{"compound": "Hf(AsO4)Cl", "space_group": "P-1", "method": "r2SCAN meta-GGA", "V/N [Å3/atom]": 15.2}
{"compound": "Na2TiTeO6", "space_group": "R3, rhombohedral", "method": "r2SCANh", "calculated direct band gap [eV]": 4.31, "mass density [g cm⁻³]": 4.30, "formation energy with respect to competing phases [meV per atom]": -40}
{"compound": "tellurium(VI) oxide", "space_group": "P6322, hexagonal", "method": "r2SCAN+rVV10", "E_form [eV/atom]": -0.95, "observed": "TeO3 (R-3c): formation enthalpy = -348 kJ/mol (298 K)"}
{"compound": "manganese orthostannate", "space_group": "Cmmm, orthorhombic", "method": "a test of r2SCAN+U's magnetic order (no splitting calculated)", "mean altermagnetic spin-splitting energy calculated with the HSE06 hybrid functional [eV]": 0.000}
{"compound": "monazite-type CaSO4", "space_group": "P21/c", "method": "r2SCAN meta-GGA", "mass density [g cm⁻³]": 3.17, "formation energy with respect to competing phases [meV per atom]": 14, "cohesive energy Ec [eV/atom]": 5.11, "observed": "CaSO4 (Cmcm): cohesive energy = 2887.8 kJ/mol (298.15 K, enthalpy of atomisation at 298 K); CaSO4 (anhydrite, Cmcm): density = 2.963 g/cm³ (calculated from X-ray cell)"}
{"compound": "NaPaF6", "space_group": "P42/m, tetragonal", "method": "r2SCAN+rVV10", "E_form [eV/atom]": -3.87}
{"compound": "Ca2BeSc2N4", "space_group": "I4/mmm", "method": "r2SCAN meta-GGA", "mass density [g cm⁻³]": 3.38, "formation energy with respect to competing phases [meV per atom]": 127, "cohesive energy Ec [eV/atom]": 5.39}
{"compound": "Th2N2Te", "space_group": "P-3m1, trigonal", "method": "r2SCAN meta-GGA", "V/N [Å3/atom]": 22.0, "observed": "Th2N2Te (I4/mmm): volume = 21.81 Å³/atom (diffraction)"}
{"compound": "KCuMn3S4", "space_group": "Cmme, orthorhombic", "method": "r2SCAN meta-GGA", "magnetic moment per atom [μB per atom]": 1.67}
{"compound": "Cs2HfW(CN)6", "space_group": "Fm-3m, cubic", "method": "r2SCAN meta-GGA", "mass density [g cm⁻³]": 4.14, "cohesive energy Ec [eV/atom]": 6.07}
{"compound": "Ni2MnF6", "space_group": "P42/mnm, tetragonal", "method": "r2SCAN+U", "E_form [eV/atom]": -2.52}
{"compound": "Ag2BaGeSe4", "space_group": "I222, orthorhombic", "method": "DFT (PBE)", "E_form [eV/atom]": -0.73}
{"compound": "TlFeBr3", "space_group": "Pnma, orthorhombic", "method": "r2SCAN+rVV10", "V/N [Å3/atom]": 27.2}
{"compound": "KSrIr4Ge4", "space_group": "P4/mmm", "system": "no spin", "method": "r2SCAN meta-GGA", "mass density [g cm⁻³]": 9.95, "cohesive energy Ec [eV/atom]": 5.21, "DOS at the Fermi level [per eV per atom]": 0.25}
{"compound": "LaRu2Si2", "space_group": "I4/mmm", "method": "r2SCAN meta-GGA", "magnetic moment per atom [μB per atom]": 0.00}
{"compound": "Lu3Ni2Pb4", "space_group": "P-6", "method": "r2SCAN meta-GGA", "calculated electronic band gap [eV]": 0.00}
{"compound": "Zr2TlN", "space_group": "P63/mmc", "method": "r2SCAN meta-GGA", "calculated electronic band gap [eV]": 0.00}
{"compound": "KMo4O12", "space_group": "C2/m", "system": "no spin", "method": "r2SCAN+rVV10", "mass density [g cm⁻³]": 4.34, "cohesive energy Ec [eV/atom]": 5.63, "DOS at the Fermi level [per eV per atom]": 0.06}
{"compound": "tetragonal LiErO2", "method": "HSE06 hybrid DFT", "remark": "4f levels left out", "calculated direct band gap [eV]": 6.04}
{"compound": "CsTiF4", "space_group": "Pmma, orthorhombic", "method": "r2SCAN+rVV10", "largest site-resolved magnetic moment [μB]": 0.68, "magnetization [T]": 0.00, "energy change from FM to the most stable non-FM ordering [meV per magnetic atom]": -30}
{"compound": "SiCO4", "space_group": "I-4, tetragonal", "method": "r2SCAN meta-GGA", "calculated electronic band gap [eV]": 7.90}
{"compound": "Fe2InSe2", "space_group": "C2/m, monoclinic", "method": "r2SCAN meta-GGA", "largest site-resolved magnetic moment [μB]": 3.00, "magnetization [T]": 0.00, "absolute spin polarisation at the Fermi level [%]": 0.0, "energy change from FM to the most stable non-FM ordering [meV per magnetic atom]": -33}
{"compound": "Li2FeO3", "space_group": "Fdd2, orthorhombic", "system": "gap: HSE06, wavelength: 589, thickness: 500", "method": "r2SCAN+U with independent particles and HSE06's gap", "polarization anisotropy of the absorption onset [eV]": 0.08, "abs. coeff. (589 nm) [per μm]": 2.40, "photovoltaic efficiency limit for an absorber thickness of 500 nm [%]": 20.1, "ion-clamped dielectric constant within the independent-particle approximation (IPA)": 6.17}
{"compound": "CeIr3Si2", "space_group": "Imma, orthorhombic", "method": "DFT (PBE)", "E_form [eV/atom]": -0.92}
{"compound": "Tl2NiMnCl6", "space_group": "P4/mbm, tetragonal", "method": "r2SCAN+U", "E_form [eV/atom]": -1.27}
{"compound": "Sm3Ru", "space_group": "Pnma", "method": "DFT (PBE)", "bulk elastic modulus [GPa]": 53}
{"compound": "La2Hf4O11", "space_group": "C2, monoclinic", "method": "r2SCAN meta-GGA", "E_form [eV/atom]": -3.72}
{"compound": "Ba3Nb2Tc2O12", "space_group": "P4/mmm, tetragonal", "method": "r2SCAN meta-GGA", "magnetic moment per atom [μB per atom]": 0.00}
{"compound": "Na7CuF9", "space_group": "P1, triclinic", "method": "r2SCAN meta-GGA", "E_form [eV/atom]": -2.72}
{"compound": "Ti5Sn2S12", "space_group": "C2/m, monoclinic", "method": "r2SCAN+rVV10", "mass density [g cm⁻³]": 3.46, "cohesive energy Ec [eV/atom]": 4.88}
{"compound": "LuTiO3 perovskite", "method": "r2SCAN+rVV10", "magnetic moment per atom [μB per atom]": 0.20}
{"compound": "PbGeF8", "space_group": "Cmmm, orthorhombic", "method": "r2SCAN meta-GGA", "E_form [eV/atom]": -2.29}